According to HSE06, HfZrGe$_2$Sb$_2$ (Imma, No. 74) has a mean atomic volume of 21 Å³/atom.
According to GGA-PBEsol, C4HfNbW2 (Pmm2, No. 25) has a mean atomic volume of 11 Å³/atom.
Experiment gives KMgSb (P4/nmm) a volume of 31.65 Å³/atom (diffraction). At the PET-OMat-S (machine-learned potential) level, the potassium magnesium antimonide KMgSb (P6$_3$/mmc, No. 194) shows a mean atomic volume of 36 Å³/atom.
According to SevenNet-0 (machine-learned potential), Ba$_2$ZnPb intermetallic (Fm-3m, No. 225) has a mean atomic volume of 38 Å³/atom.